Simulation summary

Task: estimate the r2SCAN result for beta-lead(IV) oxide (uniaxially strained by +1.5% along [100]) (remark: doubtful: the gap is so narrow that the bands may be crossed or inverted).
Answer: theoretical energy gap 0.02 eV
As measured, unstrained PbO2 (β, P42/mnm) has an optical gap of 1.7 eV.

Task: estimate the HSE06 result for Zn$_2$ZrSi (#123).
Answer: electronic density of states near the Fermi level (within about 0.2 eV) 0.242 states/eV per atom, ⟨v$_F$⟩ 8.445 10⁵ m/s, G$_{VRH}$ 75.07 GPa, aggregate Young's modulus Y (VRH) 184.9 GPa, elastic modulus C$_{11}$ 224.0 GPa and elastic modulus C$_{12}$ 78.53 GPa

Task: estimate the PBEsol result for CuFr$_2$Cl$_5$ (#123).
Answer: net magnetization 0.09 μB/atom

Task: estimate the r2SCAN+rVV10 result for V$_2$Nb (#227).
Answer: V/N 15.0 Å³ per atom

Q: What does r2SCAN give for Ga$_2$AlNAs$_2$ (#44) (uniaxially strained by +1.5% along [100])?
A: The d$_{max}$ from Al to its first coordination shell is 2.037 Å and the average lateral strain is -0.404 %.

Task: estimate the r2SCAN result for NiAuYGe$_2$ (#119) (at the lattice parameters of YCuNiGe$_2$).
Answer: c-axis resistivity–mean free path product 9.303 10⁻¹⁶ Ω m²

Task: estimate the r2SCAN result for In$_2$Au$_3$AgCa$_2$ (#115).
Answer: formation energy from the elements -0.56 eV/atom

Q: What does LAK give for cadmium(II) bromide (CdBr$_2$) (#225)?
A: The theoretical energy gap is 1.08 eV.
In experiments on CdBr2 (R-3m), the band gap is 4.5 eV.

Q: What does PBEsol give for tetragonal lanthanum vanadate?
A: The min. optical phonon freq. at Γ (imag. as negative) is 82.39 cm^-1.

Task: estimate the PBEsol result for MgNaBN$_2$ (#119).
Answer: V/N 14.8 Å³ per atom

Q: What does r2SCAN give for AuRhNb$_6$ (#200)?
A: The e-ph coupling constant is 1.038 and the average distance an electron travels between collisions at 300 K is 1.604 nm.

Task: estimate the SevenNet-0 (machine-learned potential) result for VFe3 (Pm-3m).
Answer: min. optical phonon freq. at Γ (imag. as negative) 89.30 cm^-1

Task: estimate the LDA result for Ga4AlN4P (R3m) (remark: doubtful: it includes the strain energy of another functional's geometry).
Answer: formation energy from the elements -0.70 eV/atom

Task: estimate the PBEsol result for HfIr2Si2 (I4/mmm) (on the lattice of HfNi2Si2).
Answer: electronic density of states near the Fermi level (within about 0.2 eV) 0.281 states/eV per atom

Q: What does WC give for AlIn$_3$PAs$_3$ (#25)?
A: The theoretical energy gap is 0.17 eV.

Q: What does r2SCAN give for Sn$_3$Ge$_2$Pb$_7$ (#8)?
A: The min. optical phonon freq. at Γ (imag. as negative) is 13.73 cm^-1.

Task: estimate the r2SCAN+D4 result for hexagonal zinc(II) selenide ((10$\bar{1}$0) biaxial strain, ε = -3%).
Answer: V/N 21.7 Å³ per atom
As measured, unstrained ZnSe (P63mc) has a volume of 22.39 Å³/atom (diffraction).

Q: What does r2SCAN+SOC give for YAu4Ag2 (I4/mmm)?
A: The formation energy from the elements is -0.43 eV/atom.

Q: What does r2SCAN give for InPdZr$_6$ (#200)?
A: The bulk resistivity at room temperature is 80.9 μΩ·cm.

Task: estimate the r2SCAN result for silicon (Si) (#206) (under 4 GPa).
Answer: V/N 17.6 Å³ per atom
In the lab, Si (Ia-3) at ambient pressure shows a volume of 18.26 Å³/atom (diffraction).

Q: What does PBEsol give for Zn$_4$HgS$_5$ (#82) ((001) biaxial strain, ε = +1.6%)?
A: The min. optical phonon freq. at Γ (imag. as negative) is 56.74 cm^-1.

Q: What does PBEsol give for Ti$_3$Te (#223)?
A: The K$_0$ is 129 GPa.

Task: estimate the HSE06 result for Zn7Se2Te5 (R3m).
Answer: V/N 27.3 Å³ per atom

Q: What does PBEsol+U give for Ag$_3$Cu$_3$O$_2$ (#1)?
A: The theoretical energy gap is 0.00 eV.

Task: estimate the HSE06 result for chalcopyrite zinc tin phosphide (#122) ((100) biaxial strain, ε = +1.6%).
Answer: theoretical energy gap 1.47 eV
As measured, ZnSnP2 (chalcopyrite, I-42d) has a band gap of 1.45 eV (300 K, direct, undoped).

Task: estimate the HSE06 result for VTaSi$_4$ (#8) (remark: doubtful: it includes the strain energy of another functional's geometry).
Answer: formation energy from the elements -0.08 eV/atom

Q: What does r2SCAN+SOC give for TlCs$_4$Cl$_5$ (#79) (uniaxially strained by +1.2% along [100])?
A: The theoretical energy gap is 4.26 eV.

Task: estimate the r2SCAN result for HgIn4P4S (R3m).
Answer: CBM effective mass 0.07 m0

Q: What does r2SCAN give for Co1 Cu1 Mn3 Zr1 (R3m, No. 160) (remark: doubtful: it relaxed to a cell whose proportions differ from the given one's by over 8%)?
A: The electronic density of states near the Fermi level (within about 0.4 eV) is 0.704 states/eV per atom, the spin polarisation of the electronic states near the Fermi level is -40.65 %, the highest Γ-point phonon frequency of the simulation cell is 372.6 cm^-1, the max. atomic spin moment m$_s$ is 3.350 Bohr magnetons and the mixing energy relative to ZrCo$_4$Cu and ZrMn$_4$Cu in the F$\bar{4}$3m structure is -211.7 meV atom⁻¹.

Q: What does r2SCAN give for Ga$_7$N$_2$P$_4$As (#160) (remark: without LO-TO splitting)?
A: The top zone-centre optical mode is 610 cm^-1.

Task: estimate the PBEsol result for PtCu (Cmcm).
Answer: bulk resistivity at room temperature 10.1 μΩ·cm

Task: estimate the HSE06 result for SnInCaH (#156).
Answer: formation energy from the elements -0.31 eV/atom